Calculations on Cs2O(11-20) (R-3m, rhombohedral) (10.7 Å thick layer) with HSE06@PBE yield an ionization potential of 3.21 eV. Calculations on the (010) surface of Ta2O5 (Pmmn) (13.0 Å film) with DFT-r2SCAN yield an ionization potential of 5.86 eV. With DFT-PBEsol, we obtain for the (110) surface of GaTaO4 (I41/amd) (6.8 Å film) an ionization potential of 7.61 eV. Calculations on CuPt-ordered GaInP2(11-20) (8.0 Å thick layer) with PBE+D3 yield an ionization potential of 5.33 eV. Calculations on the (010) surface of Pb6SeS5 (C2/m) (19.2 Å film) with DFT-PBE yield an ionization potential of 4.34 eV. Calculations on the (11-20) surface of InAl2P2As (P3m1) (6.0 Å film) with DFT-PBEsol yield an ionization potential of 5.45 eV. With DFT-PBE, we obtain for InCuSe2(11-20) (R3m, rhombohedral) (4.2 Å thick layer) an ionization potential of 5.28 eV. In experiments on InCuSe2 (I-42d), the ionisation energy is 5.65 eV (single crystal, (011) face, photoelectron spectroscopy). With HSE06@PBE, we obtain for a sheet of 4H-SnS2 (P63mc) (3 layers) an ionization potential of 7.21 eV. Experiment gives SnS2 (P-3m1) an ionisation energy of 6.44 eV (single crystal, 300 K, slight surface contamination, possible band bending, XPS). With LAK, we obtain for Se substituting for I in a sheet of Sb2S2BrI (25% Se) (remark: doubtful) an ionization potential of 5.44 eV. With PBE+D3(BJ), we obtain for a freestanding sheet of NbOI2 (C2, monoclinic) (1-layer-thick film) an ionization potential of 5.24 eV. With DFT (LDA), we obtain for a freestanding sheet of In2SeS (P-3m1, trigonal) (1-layer-thick film) (remark: doubtful) an ionization potential of 6.20 eV. With DFT (LDA), we obtain for hexagonal ZnSe(10-10) (3.5 Å thick layer) an ionization potential of 5.93 eV. In experiments on ZnSe (F-43m), the ionisation energy is 6.76 eV. With PBE+D3, we obtain for the (11-20) surface of CaGa2P2 (P63/mmc) (7.7 Å film) an ionization potential of 3.65 eV. Calculations on Al2NP(11-20) (P3m1, trigonal) (7.0 Å thick layer) with DFT-PBEsol yield an ionization potential of 5.34 eV. Calculations on Ge3SSeTe(11-20) (P3m1, trigonal) (4.0 Å thick layer) with DFT-PBEsol yield an ionization potential of 4.79 eV. Calculations on a freestanding sheet of PtHfS4 (P2/m, monoclinic) (1-layer-thick film) with DFT (LDA) (remark: doubtful: the cell's symmetry or starting geometry may have kept it from a lower structure) yield an ionization potential of 6.28 eV. Calculations on scheelite-type WPbO4(001) (I4_1/a, tetragonal) (8.9 Å thick layer) with DFT-PBEsol yield an ionization potential of 6.98 eV. Calculations on a freestanding sheet of GeSb2Te4 (R3m, rhombohedral) (1-layer-thick film) with vdW-DF2 (remark: doubtful) yield an ionization potential of 4.67 eV. Calculations on a sheet of MoSeTe (Cm) (2 layers) with DFT (LDA) (remark: doubtful) yield an ionization potential of 5.14 eV. With DFT-PBEsol, we obtain for ZnCd3S2Se2(010) (Cm, monoclinic) (6.2 Å thick layer) an ionization potential of 5.97 eV. With rev-vdW-DF2, we obtain for SnSrS2(010) (P2_1/c, monoclinic) (17.5 Å thick layer) an ionization potential of 4.13 eV. With DFT-PBE, we obtain for rutile-type CaBr2(001) (11.0 Å thick layer) an ionization potential of 6.38 eV. With HSE06@PBE, we obtain for γ-Y2Si2O7(010) (10.8 Å thick layer) an ionization potential of 7.70 eV. Calculations on Li2FCl(11-20) (P3m1, trigonal) (14.2 Å thick layer) with DFT-r2SCAN yield an ionization potential of 7.68 eV. With rev-vdW-DF2, we obtain for a freestanding sheet of orthorhombic GeS (Pnma, orthorhombic) (number of layers: 2) an ionization potential of 5.11 eV. In the lab, GeS (orthorhombic (GeS-type, Pnma)) shows an ionisation energy of 5.7 eV (photoemission). Calculations on a freestanding sheet of Hf4SeS7 with DFT-PBE yield an ionization potential of 6.15 eV. Calculations on a freestanding sheet of BiSbSeTe2 (R3m, rhombohedral) (number of layers: 2) with DFT-HSE06 (remark: doubtful) yield an ionization potential of 5.01 eV. Calculations on the (100) surface of CsBaI3 (Pnma) (9.1 Å film) with DFT-PBEsol yield an ionization potential of 6.01 eV. With DFT (LDA), we obtain for a sheet of HfZrS4 (C2/m) (2 layers) an ionization potential of 6.51 eV. Calculations on Be2CaCS(11-20) (P3m1, trigonal) (5.1 Å thick layer) with DFT-PBEsol yield an ionization potential of 3.39 eV. Calculations on Al4GeO8(001) (C2/m, monoclinic) (15.2 Å thick layer) with DFT-r2SCAN yield an ionization potential of 6.87 eV. Calculations on a freestanding sheet of CdI2-type HfSe2 (number of layers: 4) with DFT-PBE yield an ionization potential of 5.44 eV.